[SevenNet-0 (machine-learned potential)] VGe in Cm, no. 8, at a pressure of 3 GPa: atomic volume = 15.3 Å3/atom
[r²SCAN] Sr6Bi3IBr2 in C2/m, +4.5% biaxial strain in the (001) plane: atomic volume = 40.7 Å3/atom
[HSE06] TaSi₃C₄ in R3m, no. 160: atomic volume = 11.3 Å3/atom
[PBEsol] Rh₃Pd₃Zn₃InGa₂ in Cmm2, no. 35: atomic volume = 14.1 Å3/atom
[r²SCAN] Ba₆NaCd₂In₃ in Immm, no. 71, (010) plane strained biaxially by -1%: atomic volume = 38.9 Å3/atom
[r2SCAN+SOC] Sc₂In₂S in R3̄m, no. 166, uniaxially strained by -1.5% along [112̄0]: atomic volume = 22.4 Å3/atom
[PBEsol] TlBiSTe in R3m, no. 160: atomic volume = 29.8 Å3/atom
[SevenNet-l3i5 (machine-learned potential)] La2Ni2SiAs in P-6m2: atomic volume = 20.7 Å3/atom
[PET-OMAD-S (machine-learned potential)] Nb2VMo in C2: atomic volume = 15.8 Å3/atom
[PET-MAD-S 1.6 (machine-learned potential)] Mg2In in P-62m (remark: doubtful: it relaxed to a cell whose proportions differ from the given one's by over 8%): atomic volume = 22.3 Å3/atom
[PET-OMat-S (machine-learned potential)] Cd₅S₄Se in R3m, no. 160, at a pressure of 6 GPa: atomic volume = 24.5 Å3/atom
[PBEsol] Nb₂Ru in P4/mmm, no. 123: atomic volume = 16.1 Å3/atom
[PBEsol] CsOsF₆ in R3̄, no. 148, uniaxially strained by -1.5% along [11̄00] (remark: doubtful: two programs disagree under PBEsol): atomic volume = 18.2 Å3/atom
[PET-MAD-S 1.6 (machine-learned potential)] TlScF₆ in R3̄, no. 148, uniaxially strained by +3.6% along [0001]: atomic volume = 15.1 Å3/atom
[HSE06] V₃Si₂ in P4/mbm, no. 127: atomic volume = 12.7 Å3/atom
[PET-OMat-S (machine-learned potential)] AlAs in P4₂/mnm, no. 136, uniaxially strained by -3.6% along [110]: atomic volume = 24.3 Å3/atom [measured: unstrained AlAs (F-43m): volume 22.67 Å³/atom (diffraction)]